Calculated properties

AlGa₃O₆ [Cm, #8] by GFN1-xTB (tight binding) → volume 11.1 Å³/atom
InGa₃O₆ [Cm, #8], ε_biax = +1% in the (010) plane by SevenNet-l3i5 (machine-learned potential) → volume 12.1 Å³/atom
cuprite (Cu₂O), pressurized to 4 GPa by rigid-ion Morse (force field) → volume 12.6 Å³/atom [measured: Cu2O (Pn-3m) at ambient pressure: volume = 12.96 Å³/atom (diffraction)]
WMo3S8 [Imm2] by GFN1-xTB (tight binding) (remark: doubtful: it relaxed to a cell whose proportions differ from the given one's by over 8%) → volume 17.6 Å³/atom
MgZn₃O₄ [I4̄2m, #121], ε_biax = +3% in the (100) plane by PET-OMat-S+D3(BJ) (machine-learned potential) → volume 12.2 Å³/atom
KNaTa₂S₆ [P4/mmm, #123], pressurized to 8 GPa by PET-OMat-S (machine-learned potential) → volume 21.0 Å³/atom
LuAg [Pm3̄m, #221] by DFT-r2SCAN → volume 22.0 Å³/atom
Zn₆GaAl₃O₁₂ [Cm, #8], ε_biax = -1% in the (001) plane by DFT-r2SCAN → volume 10.6 Å³/atom
NaYZr2O6 [Amm2], started as Amm2 by MACE-MPA-0 (machine-learned potential) → volume 14.6 Å³/atom
PtFe [R3̄m, #166] by DFT-PBEsol → volume 13.5 Å³/atom [measured: PtFe (P4/mmm): volume = 13.70 Å³/atom (diffraction)]
AlB5N6 [P3m1] by r2SCAN+D3(BJ) → volume 10.3 Å³/atom
alpha-NaAlO2 [R-3m] by DFT-PBE → volume 9.8 Å³/atom
Ru₂Si [P6₃/mmc, #194], pressurized to 16 GPa by PET-OMAD-S (machine-learned potential) → volume 12.3 Å³/atom
EuGa3Al [I4mm], +1.6% uniaxial strain along [001] by DFT-PBE → volume 21.0 Å³/atom
MnPtGa [P6₃/mmc, #194], ε_biax = -2.4% in the (0001) plane by DFT (LDA) → volume 13.4 Å³/atom [measured: unstrained MnPtGa (P63/mmc): volume = 15.08 Å³/atom (diffraction)]
Cd₂STe [P3m1, #156], ε_biax = +1% in the (0001) plane by DFT-r2SCAN → volume 30.4 Å³/atom